Computed values

crystal, space group, system, method, result, measured
ordered Hg0.8Cd0.2Se0.2Te0.8, R3m, -, PET-OMAD-S (machine-learned potential), Voigt–Reuss–Hill shear modulus 11.90 GPa; E_Hill 32.62 GPa; single-crystal elastic constant C11 62.73 GPa; single-crystal elastic constant C12 33.93 GPa; single-crystal elastic constant C13 29.35 GPa; single-crystal elastic constant C33 67.32 GPa, -
VTiNbSi6, Fmm2, -, PBEsol, formation energy from the elements -0.50 eV atom⁻¹, -
Sc4Se3SCl4, Fmm2, -, SevenNet-l3i5+D3(BJ) (machine-learned potential), average volume per atom 23.7 Å^3/atom, -
Zr3BN, R-3, using the Zr3CN cell parameters, PBEsol, density of states N(E) averaged over approximately E_F ± 0.2 eV 0.648 states/eV per atom, -
CrKO2, Cmcm, -, PBEsol, average volume per atom 11.6 Å^3/atom, CrKO2 (R-3m): volume 11.97 Å³/atom (diffraction)
Cu3Au-type Ir3V, -, -, BEEF-vdW, lowest zone-center optical phonon frequency (negative if imaginary) 115.9 cm⁻¹, -
FeV3Nb2, R-3m, "+3% (0001) biaxial strain, out-of-plane dimension fixed", r2SCAN, density of states N(E) averaged over approximately E_F ± 0.2 eV 0.845 states/eV per atom; E(ε) − E(0) 34.24 meV per atom; direction-averaged in-plane stress σ_ip (positive for tension) 11.86 GPa, -
CdZnSe2, R3m, -2% biaxial strain in the (0001) plane, vdW-DF2, E(ε) − E(0) 6.248 meV per atom; direction-averaged in-plane stress σ_ip (positive for tension) -1.803 GPa, -
CdH4O2Br2, C2/m, -, HSE06, calculated E_g 4.42 eV, -
ZnO, P42/mmc, -, PBEsol, density of states N(E) averaged over approximately E_F ± 0.2 eV 0.054 states/eV per atom, -
Au5AgPt2, I4/mmm, -1% [110] uniaxial strain, TM, average volume per atom 16.5 Å^3/atom, -
ZrHf2S6, Cm, -, PBEsol, formation energy from the elements -1.54 eV atom⁻¹, -